{"compound": "SnO2", "space_group": "No. 227", "method": "r2SCANh", "theoretical band gap [eV]": 3.39, "experimental value": "SnO2 (P42/mnm): optical gap 3.63 eV (powder, diffuse reflectance)"}
{"compound": "Ru2Ir2Co", "space_group": "No. 160", "system": "under uniaxial strain of +3% in the [0001] direction", "method": "PBEsol", "mean atomic volume [Å³/atom]": 13.4}
{"compound": "InTaAs2Cl2", "space_group": "No. 6", "system": "biaxial ε∥ = -0.8%, (001) plane", "method": "PBE+D3(BJ)", "mean atomic volume [Å³/atom]": 25.3}
{"compound": "ilmenite MgSnO3", "system": "pressurized to 5 GPa", "method": "r2SCAN", "mean atomic volume [Å³/atom]": 11.0}
{"compound": "B4N3P", "space_group": "No. 8", "system": "biaxial ε∥ = +0.75%, (001) plane", "method": "PET-OMat-S (machine-learned potential)", "mean atomic volume [Å³/atom]": 7.4}
{"compound": "RuCoPdNi", "space_group": "No. 47", "system": "biaxial ε∥ = -3%, (001) plane", "method": "PBEsol", "DOS near EF (about ±0.2 eV) [states/eV per atom]": 1.461, "spin polarization near EF [%]": -6.71, "largest on-site spin moment [Bohr magnetons]": 1.757}
{"compound": "ordered Mg0.5Zn0.5O", "space_group": "No. 8", "method": "PET-MAD-S 1.6 (machine-learned potential)", "mean atomic volume [Å³/atom]": 11.8}
{"compound": "Mn3Fe3Ge2", "space_group": "No. 187", "system": "under uniaxial strain of -1.5% in the [0001] direction", "method": "PBEsol", "DOS near EF (about ±0.2 eV) [states/eV per atom]": 0.843, "spin polarization near EF [%]": 13.35, "largest on-site spin moment [Bohr magnetons]": 1.720, "energy relative to the unstrained structure [meV/atom]": 2.772, "stress along the uniaxial loading direction (positive for tension) [GPa]": -5.263}